Compound & Symmetry & Case & Method & Remark & Result & lab value \\
\hline
orthorhombic YF$_3$ & - & - & B3LYP & - & lattice constant a 6.207 Å; lattice constant b 6.907 Å; lattice constant c 4.799 Å & a = 6.367, b = 6.858, c = 4.393 Å (orthorhombic beta-YF3 type, 293 K, Pnma setting, X-ray diffraction, on the paper's own axes) \\
orthorhombic BaBr$_2$ & No. 62 & - & rev-vdW-DF2 & - & lattice constant a 8.230 Å; lattice constant b 4.931 Å; lattice constant c 9.925 Å & a = 8.276, b = 4.956, c = 9.919 Å (diffraction, on the paper's own axes) \\
B2 LaMg & Pm-3m & - & MACE-MPA-0 (a learned potential that was trained on PBE), at its own relaxed structure and not DFT's & - & volume 31.2 Å³ per atom & volume 31.05 Å³/atom (diffraction) \\
CdCl$_2$ & No. 166 & - & LAK & without LO-TO splitting & highest zone-center phonon 224 cm⁻¹ & - \\
chalcostibite CuSbS$_2$ & - & - & LDA & - & static dielectric constant 29.0 & static permittivity 100 (295 K, at 10 GHz, along chain axis) \\
Er & P63/mmc & - & GGA-PBEsol & - & volume 29.2 Å³ per atom & volume 30.64 Å³/atom (diffraction) \\
Pb$_5$P$_3$O$_{12}$Cl & No. 176 & - & BLYP & - & lattice constant a 10.391 Å; lattice constant c 7.452 Å & a = 9.99, c = 7.34 Å (apatite) \\
langasite-type TaGa$_3$Ca$_3$Si$_2$O$_{14}$ & - & - & HSE06+D3 & - & formation energy -2.83 eV per atom & - \\
V$_3$BiPb$_3$O$_{12}$ & No. 9 & - & vdW-DF-cx & - & volume 16.3 Å³ per atom & - \\
hexagonal CrH & - & - & optB88-vdW & - & elastic constant C33 456 GPa; elastic constant C44 180 GPa; elastic constant C66 127 GPa & - \\
perovskite RbMnF3 & Pm-3m & on the r2SCAN structure & HSE & on the structure from r²SCAN, of the electrons alone, at long wavelengths & refractive index 1.50; birefringence 0.000 & refractive index 1.478 (at 589 nm) \\
InTbO$_3$ & No. 185 & - & GGA-PBE & - & volume 14.5 Å³ per atom & volume 14.14 Å³/atom (273 K, diffraction) \\
chalcopyrite GaCuSe$_2$ & - & - & BEEF-vdW & - & elastic constant C33 76.2 GPa; elastic constant C44 36.4 GPa; elastic constant C66 36.6 GPa & - \\
defect chalcopyrite ZnGa2S4 & I-4 & - & HSE & - & lattice constant a 5.348 Å; lattice constant c 10.415 Å & a = 5.274, c = 10.44 Å (defect chalcopyrite, 298 K, structure uncertain) \\
zircon-type VErO$_4$ & - & - & r2SCAN+D3 & - & lattice constant a 7.040 Å; lattice constant c 6.222 Å & a = 7.096, c = 6.273 Å (powder) \\
β-MnS & F-43m & - & GGA-PBEsol & without LO-TO splitting & highest zone-center phonon 310 cm⁻¹ & MnS (rock salt, Fm-3m): highest zone-centre phonon 185 cm⁻¹ (infrared reflectance) \\
RbAg2SbS4 & P3221 & - & optB86b-vdW & - & volume 26.4 Å³ per atom & volume 26.49 Å³/atom (diffraction) \\
CdSb & Pbca & - & rVV10 & - & lattice constant a 6.674 Å; lattice constant b 8.447 Å; lattice constant c 8.738 Å & a = 6.471, b = 8.253, c = 8.526 Å (quoted from Almin, on the paper's own axes) \\
PbCl2-type ThS$_2$ & - & - & HSE & - & formation energy -2.23 eV per atom & formation enthalpy -626.3 kJ/mol (298 K) \\
hexagonal MnLuO$_3$ & No. 185 & - & PBEsol, Reuss's bound at 300 K, on the crystal relaxed again in that & - & bulk modulus 163 GPa & - \\
CsCl-type CsBr & Pm-3m & - & r2SCAN0 & of the electrons alone, at long wavelengths & refractive index 1.67; birefringence 0.000 & refractive index 1.66 (typical value) \\
C14 Mn$_2$Sc & No. 194 & - & HSE & - & magnetic moment 0.01 μB per atom & - \\
MnBaF$_4$ & No. 36 & - & r2SCAN0 & - & theoretical band gap 6.45 eV & - \\
CrS & C2/c & - & B3LYP & - & volume 18.8 Å³ per atom & CrS (P63/mmc): volume 14.81 Å³/atom (diffraction) \\
CrAs & No. 62 & - & RPBE & - & volume 16.4 Å³ per atom & volume 15.57 Å³/atom (diffraction) \\
zinc-blende InAs & F-43m & - & revTPSS & - & lattice constant a 6.107 Å & a = 6.058 Å (cubic) \\
pyrite-type OsTe$_2$ & - & - & GGA-PBE & - & lattice constant a 6.472 Å & a = 6.398 Å (pyrite type (C2)) \\
langasite-type TaGa$_3$Sr$_3$Si$_2$O$_{14}$ & - & - & r2SCAN+D4 & - & formation energy -2.96 eV per atom & - \\
marcasite CrSb$_2$ & - & - & revPBE & - & lattice constant a 6.092 Å; lattice constant b 6.966 Å; lattice constant c 3.339 Å & a = 6.034, b = 6.866, c = 3.266 Å (polycrystal, X-ray diffraction, on the paper's own axes) \\
tetragonal MoSrO$_4$ & - & r2SCAN-optimized structure & diffusion Monte Carlo & - & cohesive energy 5.76 eV per atom & - \\
CsSCN & No. 62 & - & r²SCAN & - & bulk modulus 13 GPa & bulk modulus 13.2 GPa (adiabatic) \\
WOF4 & P-1 & - & GGA-PBEsol & it relaxed far from the starting structure & lattice constant a 5.823 Å; lattice constant b 9.054 Å; lattice constant c 9.155 Å; cell angle α 110.41 degrees; cell angle β 91.46 degrees; cell angle γ 90.55 degrees & - \\